Computed values

We ran LDA on ordered CdS0.25Se0.75 (space group P3m1, no. 156) and found that its calculated minimum direct band gap is 0.349 eV.

When Fe3Pd3CoMn (space group Pmm2, no. 25) is calculated with PBEsol, the net magnetic moment μ is 1.89 μ_B/atom.

When spinel CdGa2O4 (space group Fd-3m) (-1% uniaxial strain along [110]) is calculated with PBE, the calculated minimum direct band gap is 1.673 eV. In experiments on unstrained CdGa2O4 (Fd-3m), the band gap is 3.5 eV (powder, diffuse reflectance).

When orthorhombic Sb2Se3 (space group Pnma) (-1.5% biaxial strain in the (100) plane) is calculated with rev-vdW-DF2, the cell volume per atom is 27.0 Å3/atom. As measured, unstrained Sb2Se3 (Pnma) has a volume of 27.09 Å³/atom (diffraction).

We ran Stillinger-Weber (force field) on Hg3ZnS2Se2 (space group Cm) and found that its bulk modulus B_0 is 64 GPa.

We ran PBEsol on CrNb3Ti2N6 (space group P3m1, no. 156) (+2% axial strain along [11-20] at fixed cross-section) and found that its average nearest-neighbor distance is 2.118 angstrom, its minimum first-shell distance around Cr is 2.057 angstrom and its largest Cr–ligand distance in the first coordination shell is 2.092 angstrom.

When Zr2ScKO6 (space group Pmm2, no. 25) is calculated with PBE, the crystal density is 4.052 g/cm^3, the average nearest-neighbor distance is 2.087 angstrom, the cell parameter a is 3.687 angstrom, the cell parameter along the b axis is 7.979 angstrom, the c-axis lattice parameter is 5.050 angstrom and the mean distance d_avg of the 5 nearest atoms from the Zr site is 2.043 angstrom.

When 4H-SiC (space group P63mc, no. 186) (at a pressure of 6 GPa) is calculated with GW (G0W0 from PBEsol), the calculated bandgap is 3.09 eV. Experiment gives SiC (4H, P63mc) at ambient pressure a band gap of 3.3 eV.